Computed values

| Crystal | Space group | Case | expt. | Method | Remark | Highest-frequency Γ mode without LO–TO splitting [cm^-1] |
|---|---|---|---|---|---|---|
| monoclinic Bi1 C2 O3 | C2/m, monoclinic | (100)-plane biaxial strain: -0.8% | - | rVV10 | without LO-TO splitting | 1741 |
| Pt2CuAl | P4/mmm | - | - | PBEsol | without LO-TO splitting | 265 |
| L10 FePt | P4/mmm | - | - | PBEsol | without LO-TO splitting | 240 |
| Pb2CdSnTe4 | P4mm | -2.4% biaxial strain in the (110) plane, other dimensions held | - | PBEsol | without LO-TO splitting | 135 |
| Mg3ZnGe2O8 | R-3m | - | - | PET-OMAD-S (machine-learned potential) | without LO-TO splitting | 741 |
| trigonal B2 In1 N2 P1 | P3m1, trigonal | - | - | rVV10 | without LO-TO splitting | 921 |
| rutile SnO2 | P42/mnm | -2% uniaxial strain along [001] | unstrained SnO2 (rutile (cassiterite), P42/mnm): highest zone-centre phonon 773 cm⁻¹ (Raman) | PBEsol | without LO-TO splitting | 738 |
| antiperovskite Sc3InN | - | uniaxial strain ∥ [111]: -3% | - | LDA | without LO-TO splitting | 530 |
| monoclinic Hg1 I3 | C2, monoclinic | - | - | r2SCAN | without LO-TO splitting | 134 |
| tetragonal Cd1 Mn2 Si1 | P4/mmm, tetragonal | - | - | PBEsol | without LO-TO splitting | 378 |
| tetragonal LaVO4 | I41/amd | - | LaVO4 (monazite, P21/c): highest zone-centre phonon 881 cm⁻¹ (infrared) | PBEsol | without LO-TO splitting | 870 |
| BaFe2C2 | I4/mmm | +1.5% biaxial strain in the (001) plane | - | PBEsol | without LO-TO splitting | 610 |